DFT results

Calculations on hexagonal LaZn₂Ga₃ (#191) with MACE-MPA-0 (machine-learned potential) yield a B_0 of 67 GPa.
With PBEsol, we obtain for cubic Ni₆In₂N (#225) a B_0 of 182 GPa.
With PBEsol, we obtain for tetragonal LaCuSb (#109) a B_0 of 83 GPa.
Calculations on orthorhombic ordered In₀.₅AlGa₀.₅PBi (#38) with PET-OMat-S (machine-learned potential) yield a B_0 of 48 GPa.
Calculations on rhombohedral ZrSi₅C₆ (#146) with GFN1-xTB (tight binding) yield a B_0 of 184 GPa.
Calculations on trigonal Al₄N₃P (#156) with HSEsol yield a B_0 of 164 GPa.
With PET-OMAD-S (machine-learned potential), we obtain for orthorhombic Cd₂MgSeTe₂ (#44) a B_0 of 42 GPa.
Calculations on monoclinic Cd₂Mg₃ZnS₆ (#8) with PBEsol yield a B_0 of 62 GPa.
With SevenNet-l3i5 (machine-learned potential), we obtain for Pt3O8 (R-3) a B_0 of 168 GPa.
Calculations on tetragonal MnCuPt₈ (#83) with MACE-MPA-0 (machine-learned potential) (remark: not the ground state) yield a B_0 of 222 GPa.
With PET-OMat-S (machine-learned potential), we obtain for tetragonal Sc₃MgIn₂ (#123) a B_0 of 60 GPa.
With PBEsol, we obtain for InAl3P3Sb (Amm2) a B_0 of 69 GPa.
With SevenNet-0 (machine-learned potential), we obtain for monoclinic ZrNiSi (#12) a B_0 of 155 GPa.
With rVV10, we obtain for trigonal Nb₂SnSe₆ (#164) a B_0 of 40 GPa.
Calculations on tetragonal MgSc₂In (#123) with PET-OMat-S (machine-learned potential) yield a B_0 of 59 GPa.
Calculations on monoclinic As₃PS₆ (#6) with rVV10 yield a B_0 of 28 GPa.
Calculations on trigonal ZrTiVN₃ (#149) with PET-OMat-S (machine-learned potential) yield a B_0 of 244 GPa.
With PBEsol, we obtain for monoclinic ordered Cd₀.₇₅Hg₀.₂₅S₀.₂₅Te₀.₇₅ (#6) a B_0 of 44 GPa.
Calculations on orthorhombic PtRh₂Al₄ (#65) with PET-OMat-S (machine-learned potential) yield a B_0 of 157 GPa.
Calculations on bcc niobium with PET-OMAD-S (machine-learned potential) yield a B_0 of 147 GPa. When it is measured, the bulk modulus is 170 GPa.
With PBEsol, we obtain for NbTa2Mo (F-43m) a B_0 of 217 GPa.
With MACE-MPA-0 (machine-learned potential), we obtain for rhombohedral CsCd₂BO₃BrCl (#146) a B_0 of 19 GPa.
With rVV10, we obtain for monoclinic PtTeF₂ (#11) a B_0 of 55 GPa.
With PET-OMAD-S (machine-learned potential), we obtain for rhombohedral ScInSe₂ (#166) a B_0 of 44 GPa.